DFT results

1. Ti₃Ru [Fm-3m]: DFT-HSE06 (remark: doubtful) mean density of states in a window of roughly ±0.2 eV centred on E_F 0.519 states/eV per atom, electron spin polarization in an energy window around E_F -3.77 %, largest atomic spin magnetic moment 1.375 μB
2. ordered Ba₀.₅Ca₀.₅TaO₃ [P4/mmm], on the lattice of BaSrTa2O6: r2SCAN+rVV10 mean density of states in a window of roughly ±0.2 eV centred on E_F 0.246 states/eV per atom
3. Sr₄CoAg₃ [R-3m]: PBEsol+SOC (remark: not the ground state) mean density of states in a window of roughly ±0.2 eV centred on E_F 1.210 states/eV per atom, largest atomic spin magnetic moment 1.367 μB, largest magnitude of the atomic orbital moment μ_L 0.280 μB
4. Ti₅TeS₃ [Cm], on the lattice of Zr5TeS3: DFT (LDA) (remark: doubtful: a control may not isolate what it is meant to, or may not be quite as described) mean density of states in a window of roughly ±0.2 eV centred on E_F 0.761 states/eV per atom
5. Ti₃MoAl₂ [Cmmm]: DFT-r2SCAN mean density of states in a window of roughly ±0.2 eV centred on E_F 0.364 states/eV per atom, Voigt–Reuss–Hill shear modulus 67.48 GPa, Hill Young's modulus E_H 174.7 GPa, Poisson's ratio ν_H in the Hill approximation 0.294, longitudinal wave speed c_L in a polycrystal 6.742 km s⁻¹, polycrystalline transverse sound velocity 3.640 km s⁻¹
6. CrAs2Se6 [R3], +1.6% biaxial strain in the (0001) plane: r2SCAN-L mean density of states in a window of roughly ±0.2 eV centred on E_F 0.521 states/eV per atom, electron spin polarization in an energy window around E_F 76.87 %, largest atomic spin magnetic moment 2.617 μB
7. Ti₄CdSiC₂ [P-6m2]: AM05 mean density of states in a window of roughly ±0.2 eV centred on E_F 0.458 states/eV per atom
8. SrAg₆Si₂ [P4/mmm], on the lattice of CaAg6Si2: SCAN mean density of states in a window of roughly ±0.2 eV centred on E_F 0.276 states/eV per atom
9. TaNbInC [P-3m1]: DFT (LDA) mean density of states in a window of roughly ±0.2 eV centred on E_F 0.426 states/eV per atom
10. Mo₅CoPd₃Pt [Pmm2]: DFT-r2SCAN mean density of states in a window of roughly ±0.2 eV centred on E_F 0.811 states/eV per atom, electron spin polarization in an energy window around E_F 8.81 %, largest atomic spin magnetic moment 1.556 μB
11. Fe₃Sn [P6₃/mmc]: DFT-HSE06 mean density of states in a window of roughly ±0.2 eV centred on E_F 0.297 states/eV per atom, electron spin polarization in an energy window around E_F -26.20 %, largest atomic spin magnetic moment 3.087 μB; vs experiment: ordered moment 2.27 μB (single crystal, for Fe, 2 K, SQUID saturation magnetisation per Fe)
12. Fe₇Ni₃ [C2/m], -1% uniaxial strain along [001]: DFT-r2SCAN mean density of states in a window of roughly ±0.2 eV centred on E_F 0.752 states/eV per atom, electron spin polarization in an energy window around E_F -67.59 %, largest atomic spin magnetic moment 2.777 μB
13. InZr₃Bi₅ [P6/mmm]: DFT-HSE06 (remark: doubtful) mean density of states in a window of roughly ±0.2 eV centred on E_F 0.454 states/eV per atom
14. WAl₅ [R32]: LDA+SOC mean density of states in a window of roughly ±0.2 eV centred on E_F 0.258 states/eV per atom
15. Hf₄MgN₂Se [P-6m2]: LAK mean density of states in a window of roughly ±0.2 eV centred on E_F 0.387 states/eV per atom
16. Ca₂ReO₄ [I4/mmm], on the lattice of Ca2MnO4: r2SCAN+rVV10 mean density of states in a window of roughly ±0.2 eV centred on E_F 0.218 states/eV per atom